Calculated properties

formula & space group & system & measured & functional & calculated band gap [eV] \\
\hline
rutile germanium dioxide & P4₂/mnm, #136 & +2% strain applied along the [001] axis & unstrained GeO2 (rutile, P42/mnm): band gap = 4.68 eV & GW (G₀W₀@PBE) & 3.04 \\
silicon carbide & P3m1, #156 & +1.2% biaxial strain parallel to (101̄0) & unstrained SiC (3C): band gap = 2.3 eV (indirect; same value listed for 0 K and room temperature) & GW (G₀W₀@PBEsol) & 2.42 \\
yttrium orthoaluminate & Imma, #74 & - & - & GW (G₀W₀@PBE) & 6.37 \\
NaCaAsO₄ & Pnma, #62 & constrained to the NaMnAsO₄ lattice & - & DFT-r2SCAN & 4.56 \\
LaYV2O6 & P-3m1 & - & - & DFT-r2SCAN & 0.00 \\
WC-type molybdenum phosphide & - & - & band gap = 0 eV (a metal, no gap) & vdW-DF-cx & 0.00 \\
RuPdAl2 & P4/mmm & - & - & DFT-PBE & 0.00 \\
ordered InGa₀.₅Al₀.₅O₃ & R3, #146 & - & - & HSE06@PBE & 3.78 \\
Li2BeSiO4 & C2221 & -1% biaxial strain in the (001) plane & - & PBE0@PBE & 8.44 \\
CsBiF₄ & R3̄m, #166 & - & - & rev-vdW-DF2 & 4.61 \\
Y₂OTe₂ & P6̄m2, #187 & +2% strain applied along the [0001] axis & - & DFT-HSE06 & 1.10 \\
cubic bismuth trifluoride & - & - & - & DFT (LDA) & 3.79 \\
HfNiPb₅ & P4/mmm, #123 & - & - & TPSS & 0.00 \\
cubic perovskite calcium stannate & Pm3̄m, #221 & at 10 GPa & CaSnO3 (Pnma) at ambient pressure: band gap = 4.6 eV (powder, diffuse reflectance) & GW (G₀W₀@PBE) & 4.24 \\
ordered Ge₂.₅Si₁.₅C & R3m, #160 & -3% biaxial strain parallel to (0001) & - & DFT-PBE & 0.00 \\
Nb₈CN₇ & C2/m, #12 & +0.5% strain applied along the [100] axis & - & DFT-PBEsol & 0.00 \\